Computed values

We ran LAK on MgPt [P213, #198] and found that its calculated bandgap energy is 0.00 eV. We ran AM05 on Cd3ZnSSe3 [Pm] and found that its calculated bandgap energy is 0.65 eV. Experimentally, CsI (Pm-3m) has a band gap of 6.37 eV. When CsCl-type CsI is calculated with GW (G0W0 from PBE), the calculated bandgap energy is 5.57 eV. In the lab, Mo0.5W0.5S2 (R3m) shows a band gap of 2.2 eV (nanostructure, 1 layer, 295 K, scanning tunnelling spectroscopy). When WMoS4 [R3m, #160] is calculated with r2SCAN, the calculated bandgap energy is 0.93 eV. Measurements on K0.5Bi0.5TiO3 (alloy, P4mm) find an optical gap of 3.01 eV (ceramic, direct-gap Tauc plot, UV-visible Tauc plot). We ran HSE03 on KBiTi2O6 [P4/mmm] and found that its calculated bandgap energy is 3.07 eV. Experiment gives GeS (Pnma) a band gap of 1.7 eV (approximate value). We ran GW (G0W0 from PBE) on orthorhombic GeS and found that its calculated bandgap energy is 1.72 eV. When ZnCdSn2O6 [Cm, #8] (-1.5% uniaxial strain parallel to [001]) is calculated with PBE, the calculated bandgap energy is 1.02 eV. We ran RPBE on RuPt [P4/mmm, #123] and found that its calculated bandgap energy is 0.00 eV. When CdZnS2 [P3m1] (+4.5% biaxial strain in the (0001) plane) is calculated with GW (G0W0 from PBE), the calculated bandgap energy is 1.96 eV. When Ba3SnTi2O9 [P4/mmm, #123] (under 4 GPa pressure) is calculated with HSE06, the calculated bandgap energy is 3.26 eV. When a 2D sheet of HfSTe (under an in-plane biaxial strain of -1.2%) is calculated with LDA+SOC, the calculated bandgap energy is 0.00 eV. When ScTaV2Re2 [Imm2, #44] ([001]–[010] shear strain: +2.25%) is calculated with r2SCAN, the calculated bandgap energy is 0.00 eV. As measured, In0.5Al0.5P (zincblende random alloy, F-43m) has a smallest direct gap of 2.6 eV (film, low-temperature optical absorption). We ran HSE06@PBE on InAlP2 [P3m1, #156] (+1% uniaxial strain parallel to [1-100]) and found that its calculated bandgap energy is 1.72 eV. We ran r2SCAN on Ge3SiO8 [P2] (+1% biaxial strain in the (001) plane) and found that its calculated bandgap energy is 3.26 eV. When cubic CsO4Cl [F-43m] is calculated with GW (G0W0 from PBE), the calculated bandgap energy is 8.54 eV. We ran PBE on Y3V3Tl2C2 [P-4m2, #115] (remark: doubtful) and found that its calculated bandgap energy is 0.00 eV.